[r2SCAN] tetragonal MoMnFeAl (P4mm, #99): mean atomic volume = 14 Å^3/atom
[r2SCAN] orthorhombic Ca2AgGe2Si (Fmmm, #69): mean atomic volume = 22 Å^3/atom
[r2SCAN+U] orthorhombic Am2TiO3 (Immm, #71): mean atomic volume = 15 Å^3/atom
[r2SCAN] trigonal CdPaTaO6 (P-31c, #163): mean atomic volume = 14 Å^3/atom
[r2SCAN+rVV10] trigonal LiScPuCl6 (P-31c, #163): mean atomic volume = 25 Å^3/atom
[r2SCAN] cubic HfVZn4 (F-43m, #216): mean atomic volume = 15 Å^3/atom
[r2SCAN] Rh2ZnSn (P4/mmm): mean atomic volume = 15 Å^3/atom
[r2SCAN+rVV10] Fr2LiHoBr6 (Fm-3m): mean atomic volume = 33 Å^3/atom
[r2SCAN] tetragonal Fe3RuIr12 (P4/mmm, #123): mean atomic volume = 14 Å^3/atom
[r2SCAN+rVV10] monoclinic Ba4PbSeBr2 (P2/m, #10): mean atomic volume = 40 Å^3/atom
[r2SCAN] AgIn3Ga (Cmce): mean atomic volume = 23 Å^3/atom
[r2SCAN] LiO2 (Pbca): mean atomic volume = 9 Å^3/atom [measured: LiO2 (Fm-3m): volume 8.59 Å³/atom (diffraction)]
[r2SCAN+U] monoclinic SrCr2O4 (P21/m, #11): mean atomic volume = 12 Å^3/atom [measured: SrCr2O4 (Pmmn): volume 12.51 Å³/atom (diffraction)]
[r2SCAN] BaSrAuSi3 (Fmmm): mean atomic volume = 25 Å^3/atom
[r2SCAN] monoclinic LiCmP4O12 (C2/c, #15): mean atomic volume = 13 Å^3/atom
[r2SCAN] orthorhombic ScAuGaAl (Pmmm, #47): mean atomic volume = 17 Å^3/atom